formula & symmetry & system & functional & remark & result & experimental value \\
\hline
FePtNi$_{6}$ & Pmm2 & +0.5% isotropic strain within the (001) plane & PET-OMat-S (machine-learned potential) & - & ΔE vs. the undeformed cell 0.582 meV atom⁻¹; mean in-plane normal stress in the tension-positive convention 1.599 GPa & - \\
Zn$_{2}$SSe & Cm & - & MACE-MPA-0 (machine-learned potential) & - & mean atomic volume 21.9 A^3/atom & - \\
WS$_{2}$ & P4$_{2}$/mnm & - & r2SCAN & doubtful: it includes the strain energy of another functional's geometry & ΔE$_{f}$ -0.50 eV atom⁻¹ & WS2 (P63/mmc): formation enthalpy = -62 kcal/mol (298 K) \\
Ge3Si & P-4m2 & - & HSE06 & - & calculated minimum direct band gap 1.139 eV & - \\
Ga$_{5}$AlP$_{6}$ & P3m1 & - & PBEsol & - & mean atomic volume 20.1 A^3/atom & - \\
Sr2HfSiO6 & Fm-3m & - & r2SCAN & - & mean atomic volume 11.6 A^3/atom & - \\
Ga$_{5}$Sc$_{3}$N$_{8}$ & P3m1 & - & r2SCAN & - & direction-averaged hole mass m$_{h}$ (harmonic mean) 0.696 m₀ & - \\
Hf5AlSiC3 & R3m & +2% biaxial strain in the (0001) plane, other dimensions held & PBEsol & doubtful & ΔE vs. the undeformed cell 14.27 meV atom⁻¹ & - \\
cubic perovskite YAlO$_{3}$ & - & - & PW91 & - & direction-averaged hole mass m$_{h}$ (harmonic mean) 0.755 m₀ & - \\
LaCa & P4/mmm & - & PBE & - & density of states within about 0.2 eV of the Fermi energy 1.579 states/eV per atom; average Fermi velocity 3.156 10⁵ m/s & - \\
Ta6NbC7 & Immm & - & r2SCAN & - & unit-cell parameter a 3.154 angstrom; lattice parameter b 4.469 angstrom; lattice parameter c 22.10 angstrom; ρ$_{calc}$ 13.46 g/cc; mean nearest-neighbour (NN) spacing 2.226 angstrom; distance from carbon to the closest atom in its first coordination shell 2.218 angstrom & - \\
ZrW$_{2}$Mo & P2/m & at 10 gigapascals & MACE-MPA-0 (machine-learned potential) & - & mean atomic volume 16.6 A^3/atom & - \\
Li$_{4}$TaBiV$_{2}$O$_{12}$ & R3 & +0.8% isotropic strain within the (0001) plane & optB88-vdW & - & calculated bandgap energy 1.43 eV & - \\
TaWMo & Fmm2 & - & PBE & - & unit-cell parameter a 3.211 angstrom; lattice parameter b 4.588 angstrom; lattice parameter c 13.55 angstrom; ρ$_{calc}$ 15.33 g/cc; mean nearest-neighbour (NN) spacing 2.742 angstrom; distance from tungsten to the closest atom in its first coordination shell 2.717 angstrom & - \\
Ba$_{2}$TiPbO$_{6}$ & P4/mmm & - & SevenNet-0 (machine-learned potential) & - & mean atomic volume 14.8 A^3/atom & - \\
Al$_{2}$AsP & R3m & - & PBE+D3(BJ) & - & calculated bandgap energy 1.37 eV & - \\
Ta & Im$\bar{3}$m & +0.5% isotropic strain within the (001) plane & PBE & - & density of states within about 0.2 eV of the Fermi energy 1.310 states/eV per atom; average Fermi velocity 6.083 10⁵ m/s & - \\
rhombohedral BiFeO$_{3}$ & R3c & at 4 gigapascals & SCAN & - & calculated minimum direct band gap 1.787 eV & - \\
InGaAl2O6 & R3 & -3.6% biaxial strain in the (10-10) plane, other dimensions held & PBEsol & - & mean nearest-neighbour (NN) spacing 1.863 angstrom; distance from gallium to the closest atom in its first coordination shell 1.877 angstrom; maximum distance from Ga to its first-shell neighbors 2.081 angstrom & - \\
Si3Ge3N8 & Pm & +2.25% biaxial strain in the (010) plane, other dimensions held & PBEsol & - & calculated bandgap energy 2.62 eV & - \\
BaSnZr$_{2}$O$_{6}$ & Pmm2 & - & PBE & - & mean atomic volume 15.1 A^3/atom & - \\
m-HfO$_{2}$ & - & - & MACE-MPA-0+D3(BJ) (machine-learned potential) & - & mean atomic volume 11.6 A^3/atom & volume = 11.53 Å³/atom (diffraction) \\
SnSiO$_{4}$ & Cmmm & -1.5% isotropic strain within the (100) plane & MACE-MPA-0 (machine-learned potential) & - & mean atomic volume 10.0 A^3/atom & - \\
TiTaSiGe & Pmn2$_{1}$ & - & r2SCAN & doubtful: it includes the strain energy of another functional's geometry & ΔE$_{f}$ -0.32 eV atom⁻¹ & - \\